Calculated properties

We ran r²SCAN on Ga3AlAs4 in P3m1 (+2.4% uniaxial strain along [0001]) and found that its volume per atom is 23 A^3/atom.
We ran PET-OMat-S (machine-learned potential) on NbTaLi₂O₆ in R3̄ (at 7.5 GPa) and found that its volume per atom is 10 A^3/atom.
When NbFeBa₂O₆ in I4/mmm is calculated with GGA-PBEsol, the volume per atom is 13 A^3/atom.
When LaFe3Si2 in P6/mmm is calculated with SevenNet-l3i5 (machine-learned potential), the volume per atom is 15 A^3/atom.
When B1 NaI is calculated with PW91, the volume per atom is 35 A^3/atom. When it is measured, the volume is 33.90 Å³/atom (diffraction).
We ran PET-OMat-S+D3(BJ) (machine-learned potential) on 3R-MoS2 in R3m (-1% uniaxial strain along [0001]) and found that its volume per atom is 17 A^3/atom. In the lab, unstrained MoS2 (R3m) shows a volume of 17.61 Å³/atom (diffraction).
We ran GGA-PBE on NbW2Mo3C6 in P3m1 and found that its volume per atom is 11 A^3/atom.
When HgZnSSe in R3m (at 1 GPa) is calculated with SevenNet-l3i5+D3(BJ) (machine-learned potential), the volume per atom is 24 A^3/atom.
We ran r²SCAN on Cu₃Ni₃Ge₂ in R3m (at 3 GPa) and found that its volume per atom is 11 A^3/atom.
When Hg₂NBr in R3m (at 4 GPa) is calculated with PBE+D4, the volume per atom is 23 A^3/atom.
When NbTiN₂ in P4/mmm (-0.5% uniaxial strain along [001]) is calculated with LDA, the volume per atom is 10 A^3/atom.
We ran GGA-PBEsol on LaIr3GeSi in P6/mmm (-3% biaxial strain in the (0001) plane) and found that its volume per atom is 16 A^3/atom.
When cubic perovskite BaMoO3 in Pm-3m is calculated with GGA-PBE, the volume per atom is 14 A^3/atom.
We ran rSCAN on CaSnO3 in R-3 and found that its volume per atom is 13 A^3/atom. Experimentally, it has a volume of 13.29 Å³/atom (diffraction).
We ran LDA on AlIn₂As₂Sb in Imm2 (+1.2% uniaxial strain along [001]) and found that its volume per atom is 28 A^3/atom.
When Se₃Cl₂ in P2₁/c is calculated with SevenNet-l3i5+D3(BJ) (machine-learned potential), the volume per atom is 25 A^3/atom.
When ZrGe3O8 in P-4m2 is calculated with rigid-ion Morse (force field), the volume per atom is 11 A^3/atom.
We ran GGA-PBE on Sn₂PbSrO₆ in I4̄2m and found that its volume per atom is 14 A^3/atom.
We ran GGA-PBEsol on HfSiCSn in Pmm2 and found that its volume per atom is 18 A^3/atom.
We ran GGA-PBE on SnMnS₃ in R3 and found that its volume per atom is 21 A^3/atom.
When Ti₂BiNaO₆ in C2/m (+1% biaxial strain in the (100) plane) is calculated with CHGNet 0.3.0 (machine-learned potential), the volume per atom is 16 A^3/atom.
When PdTiSi₂ in P2₁/m (at 9 GPa) is calculated with optB88-vdW, the volume per atom is 15 A^3/atom.
When clinoenstatite (MgSiO₃) in P2₁/c (+1.6% biaxial strain in the (010) plane) is calculated with r²SCAN, the volume per atom is 11 A^3/atom. Measurements on unstrained MgSiO3 (P21/c) find a volume of 10.39 Å³/atom (diffraction).
When 2H-WSe2 in P63/mmc (+2.4% biaxial strain in the (0001) plane) is calculated with GFN1-xTB (tight binding), the volume per atom is 20 A^3/atom. As measured, unstrained WSe2 (P63/mmc) has a volume of 20.15 Å³/atom (diffraction).